{"compound": "monoclinic AlCu2Se3", "space_group": "Cc", "method": "Boltzmann equation in r²SCAN", "mean relative spectral width of the phonon modes at 300 K from Boltzmann transport theory at the r²SCAN level [%]": 1.41}
{"compound": "trigonal Mo2SeS3", "space_group": "P3m1", "method": "strained cells' levels (r²SCAN, without spin-orbit coupling)", "deformation potential constant E1 for electrons [eV]": 3.6}
{"compound": "BaZnOSe", "space_group": "P63mc", "method": "r²SCAN", "volumetric mass density [g cm⁻³]": 5.37, "energy relative to competing phases [meV atom⁻¹]": 38, "atomisation energy per atom [eV atom⁻¹]": 4.19}
{"compound": "Pb(SeH)I", "space_group": "P63mc", "method": "an optimally tuned hybrid with spin-orbit coupling", "calculated band-gap energy [eV]": 2.25}
{"compound": "AlB2-type tantalum diboride", "system": "compare: mixture", "method": "GGA-PBEsol", "electronic band gap from the PBE functional revised for solids (PBEsol) [eV]": 0.00, "experiment": "band gap = 0 eV (metallic, no gap)"}
{"compound": "TiNiSb", "space_group": "F-43m", "system": "gap: HSE06, wavelength: 365, period: 100, width: 30, height: 150", "method": "an index that was given by hand", "remark": "with an index that was given by hand", "extinction ratio of the wire grid at 365 nm [dB]": 31.5, "wire grid polarizer transmission (365 nm) [%]": 67, "n_film(365 nm)": 2.39, "Im(ñ) of the film at 365 nm": 3.11}
{"compound": "trigonal barium metatantalate (BaTa2O6)", "space_group": "P-31m", "method": "r²SCANh", "calculated minimum direct band gap [eV]": 5.89, "volumetric mass density [g cm⁻³]": 7.04, "energy relative to competing phases [meV atom⁻¹]": 16, "experiment": "BaTa2O6 (hexagonal, P6/mmm): density = 7.65 g/cm³ (experimental density); BaTa2O6 (tetragonal, P4/mbm): band gap = 3.8 eV"}
{"compound": "CaHo2ZrN4", "space_group": "Fmm2", "method": "r²SCAN", "cell volume per atom [Å³/atom]": 13.9}
{"compound": "orthorhombic Cu8SiS6", "space_group": "Pmn21", "method": "r²SCANh", "calculated minimum direct band gap [eV]": 1.80, "volumetric mass density [g cm⁻³]": 5.21, "energy relative to competing phases [meV atom⁻¹]": 11, "experiment": "density = 5.2 g/cm³ (theoretical density from X-ray cell); Cu8SiS6 (phase matching PDF 00-039-1198, Pmn21): band gap = 1.84 eV (film, photoluminescence)"}
{"compound": "tetragonal Pd2BaP2", "space_group": "I4/mmm", "system": "element: Pd", "method": "r²SCAN, harmonic", "r2SCAN-calculated lowest optical vibrational frequency at Γ (minus sign for imaginary modes) [cm^-1]": 40, "ω_max(Γ) (r2SCAN, no LO-TO splitting) [cm^-1]": 302, "minimum r2SCAN phonon frequency at cell-doubling zone-boundary points (negative if imaginary) [cm^-1]": 28, "frequency of the leading phonon instability in r²SCAN (negative, 0 if no mode is unstable) [cm^-1]": 0, "maximum phonon frequency (r2SCAN) [cm^-1]": 302, "phonon DOS centroid (r2SCAN) [cm^-1]": 139}
{"compound": "YPd2Sn", "space_group": "Pna21", "method": "r²SCAN", "net magnetization [μB per atom]": 0.00}
{"compound": "ZrCu5", "space_group": "F-43m", "system": "wavelength: 633, thickness: 10", "method": "GGA-PBEsol", "⟨σ_abs⟩/V over the 400–700 nm band for a small sphere in H₂O [μm² per μm³]": 16.0, "⟨σ_abs⟩/V over the 700–1350 nm band for a small sphere in H₂O [μm² per μm³]": 4.1, "mean interband contribution to Im ε between 800 and 2500 nm": 49.7}